| crystal | symmetry | case | theory | remark | result | observed |
|---|---|---|---|---|---|---|
| Hf | #229 | - | GGA-PBEsol | doubtful: the cell is unstable against strain in DFT | C11 80.67 GPa; C12 122.1 GPa; C44 54.43 GPa | - |
| FeLiPO4 | #82 | - | GGA-PBEsol | - | total magnetic moment per atom 0.57 Bohr magnetons per atom | FeLiPO4 (orthorhombic olivine, Pnma): saturation moment per atom 0.6286 μB (single crystal, in a saturating field, 5 K, pulsed-field magnetization) |
| PbTl3 | #194 | - | r²SCAN | - | electronic density of states near the Fermi level (within about 0.2 eV) 0.469 states/eV per atom | - |
| Al9CuAgIr | #99 | +1.5% biaxial strain in the (001) plane | MACE-MPA-0 (machine-learned potential) | - | mean atomic volume 15.4 Å3/atom | - |
| AlInGe | #194 | - | r2SCAN+D3(BJ) | doubtful: it relaxed to a cell whose proportions differ from the given one's by over 8% | mean atomic volume 23.0 Å3/atom | - |
| Al2YLaO6 | #121 | -0.8% biaxial strain in the (001) plane | GGA-PBEsol | - | effective mass of electrons 0.62 mₑ | - |
| Al12CuAgIr2 | #156 | at 5 GPa | r²SCAN | - | calculated band gap 0.00 eV | - |
| AlGaN2 | #156 | -0.5% biaxial strain in the (0001) plane | GGA-PBEsol | - | strain energy per atom 0.761 meV per atom; mean in-plane stress σ∥ (positive = tensile) -2.250 GPa | - |
| Cr4OS3Cl4 | #25 | - | rev-vdW-DF2 | - | total magnetic moment per atom 1.00 Bohr magnetons per atom | - |
| TiHfGe2 | #65 | +0.75% biaxial strain in the (100) plane | GGA-PBEsol | - | calculated band gap 0.00 eV | - |
| cubic CdF2 | - | - | rev-vdW-DF2 | - | direction-averaged hole mass mh (harmonic mean) 2.741 mₑ | - |
| WMo2ReS8 | Pmm2 | +1.2% uniaxial strain along [010] | GGA-PBE | - | electronic density of states near the Fermi level (within about 0.4 eV) 0.237 states/eV per atom | - |